DFT results

We ran SCAN on 2H delafossite AgAlO$_2$ (+1.5% (0001) biaxial strain) and found that its calculated band gap is 1.94 eV. Measurements on unstrained AgAlO2 (Pna21) find a band gap of 2.95 eV (powder).
We ran SevenNet-0 (machine-learned potential) on Al$_2$PAs (No. 160) and found that its bulk modulus is 79 GPa.
When Ta$_3$VC$_2$ (No. 194) is calculated with DFT-PBEsol, the volume is 13.0 Å³ per atom.
We ran DFT (LDA) on PbCaZr2O6 (P4/mmm) and found that its volume is 13.6 Å³ per atom.
We ran PET-OMAD-S (machine-learned potential) on Li$_4$Na$_2$HgPb (No. 123) ((001) plane strained biaxially by +1.6%, remaining dimensions unchanged) and found that its energy relative to the unstrained cell is 1.416 meV/atom and its mean in-plane stress, positive in tension is 0.688 GPa.
We ran rev-vdW-DF2 on 2H-WSe$_2$ (No. 194) (+2% (0001) biaxial strain) and found that its calculated smallest direct gap is 1.289 eV. As measured, unstrained WSe2 (2H, P63/mmc) has a smallest direct gap of 1.71 eV (77 K, A exciton transition energy, exciton binding not added).
When Zn$_2$CdSe$_3$ (No. 36) is calculated with DFT (LDA), the mean electron mass is 0.07 electron masses.
When Si$_5$GeN$_8$ (No. 6) (-1.5% (001) biaxial strain) is calculated with DFT-r2SCAN, the mean electron mass is 0.46 electron masses.
We ran DFT-PBE on Li$_{16}$Sb$_2$N$_8$O (No. 148) (at p = 3 GPa) and found that its mean electron mass is 0.45 electron masses.
We ran DFT (LDA) on 4H-Cu (ε = +1.5% along [11$\bar{2}$0], all other strain components zero) and found that its density of states at the Fermi level is 0.302 states/eV per atom, its mean Fermi velocity is 9.837 10⁵ m/s, its energy relative to the unstrained cell is 1.884 meV/atom and its uniaxial stress, positive in tension is 3.765 GPa.
When HfMo$_2$SnO$_8$ (No. 115) is calculated with DFT-PBE (remark: doubtful), the largest spin moment on one atom is 1.700 μB.
We ran DFT-r2SCAN on HfGeO4 (Cmmm) (remark: doubtful: it includes the strain energy of another functional's geometry) and found that its energy of formation is -2.71 eV per atom.
When MnReS$_4$ (No. 10) is calculated with PET-OMat-S (machine-learned potential), the energy of formation is -0.39 eV per atom.
When Na3MnCPO7 (P21/m) (+2% uniaxial strain along [001]) is calculated with mBJ, the calculated band gap is 4.77 eV.
We ran PET-OMat-S (machine-learned potential) on In$_2$GaAs$_3$ (No. 119) and found that its bulk modulus is 52 GPa.
We ran B3LYP on cubic GeTe (Fm-3m) and found that its calculated band gap is 0.87 eV. In experiments on GeTe (amorphous), the optical gap is 0.5 eV (300 K, photon energy where absorption coefficient is 100 cm-1, optical absorption).